Computed values

DFT-r2SCAN gives Li8Fe3N6 [Ibam] a theoretical VBM–CBM gap of 0.00 eV.
DFT-r2SCAN predicts that TlICl4 [C2/c] has a theoretical VBM–CBM gap of 1.43 eV.
DFT-r2SCAN predicts that BaReO3Cl3 [P1] has a theoretical VBM–CBM gap of 2.67 eV.
DFT-HSE06 gives Rb2LuInBr6 [P21] a theoretical VBM–CBM gap of 4.21 eV.
DFT-HSE06 gives TlF [I4_1/amd] a theoretical VBM–CBM gap of 4.05 eV.
DD-RSH-CAM with spin-orbit coupling gives Na6BiH2Br [P4/mmm] a theoretical VBM–CBM gap of 1.24 eV.
DFT-PBE gives FeTeCl7 [R3m] a theoretical VBM–CBM gap of 1.56 eV.
DFT-HSE06 gives CsRbBe2O3 [C2/m] a theoretical VBM–CBM gap of 3.75 eV.
DFT-r2SCAN gives Sc4FeOsTl2 [P4/mmm] (no spin) a theoretical VBM–CBM gap of 0.00 eV.
DFT-HSE06 gives BaPN2I [C222_1] a theoretical VBM–CBM gap of 2.87 eV.
DFT-HSE06 gives löllingite (FeAs2) a theoretical VBM–CBM gap of 1.31 eV. When it is measured, the band gap is 0.2 eV (marcasite).
r2SCAN+U gives CrWF6 [I4/m] a theoretical VBM–CBM gap of 2.11 eV.
DFT-HSE06 gives PbF3 [R-3m] a theoretical VBM–CBM gap of 5.00 eV.
DFT-HSE06 gives MgSn(BO3)2 [R-3] a theoretical VBM–CBM gap of 5.90 eV.
DFT-HSE06 gives CaY3ON3 [P4/mmm] a theoretical VBM–CBM gap of 1.35 eV.
DFT-r2SCAN gives V2MoSnH [Ama2] a theoretical VBM–CBM gap of 0.00 eV.
DFT-r2SCAN predicts that Pb2YbCl6 [C2/m] has a theoretical VBM–CBM gap of 0.00 eV.
DFT-HSE06 gives NaF [P6_3/mmc] a theoretical VBM–CBM gap of 8.35 eV. Measurements on NaF (phase not stated) find a band gap of 11.5 eV (approximate, exciton absorption not clearly separated, optical absorption).
DFT-r2SCAN predicts that CsRhF6 [R-3] has a theoretical VBM–CBM gap of 0.41 eV.
DFT-HSE06 gives Rb4I3Br [R-3m] a theoretical VBM–CBM gap of 4.71 eV.
DFT-HSE06 gives ThRhAs [F-43m] a theoretical VBM–CBM gap of 1.20 eV.
DFT-HSE06 predicts that alpha-BiB3O6 has a theoretical VBM–CBM gap of 5.11 eV. In experiments on it, the band gap is 4.55 eV (single crystal).
DFT-r2SCAN gives Sr2LaTa3O11 [Immm] a theoretical VBM–CBM gap of 3.59 eV.
DFT-r2SCAN predicts that BeB2N2 [R-3m] has a theoretical VBM–CBM gap of 2.35 eV.
DFT-HSE06 predicts that Sr2CuF6 [Cmce] has a theoretical VBM–CBM gap of 5.56 eV.
DFT-HSE06 gives Rb3K2Au4Cl [R-3m] a theoretical VBM–CBM gap of 1.25 eV.
DFT-HSE06 predicts that Li4SiO4 [P-43m] has a theoretical VBM–CBM gap of 7.44 eV.
DFT-HSE06 gives CoAsS3 [Pnma] a theoretical VBM–CBM gap of 1.67 eV.
DFT-HSE06 gives Cu3InI6 [P31m] a theoretical VBM–CBM gap of 0.06 eV.
DD-r2SCANH with spin-orbit coupling gives Ba2Zn3As2O2 [I4/mmm] a theoretical VBM–CBM gap of 1.10 eV.
DFT-HSE06 predicts that CuW3TeI5 [P-1] has a theoretical VBM–CBM gap of 2.01 eV.
r2SCAN+rVV10 predicts that PbS [P6_3/mmc] has a theoretical VBM–CBM gap of 0.19 eV. In the lab, PbS (Fm-3m) shows a band gap of 0.42 eV (300 K).